DFT results

1. beta-cristobalite SiO2 (space group I-42d), +3% uniaxial strain along [100]: PET-OMat-S+D3(BJ) (machine-learned potential) atomic volume 15 A^3/atom [experiment: unstrained SiO2 (P3221): volume = 12.56 Å³/atom (diffraction)]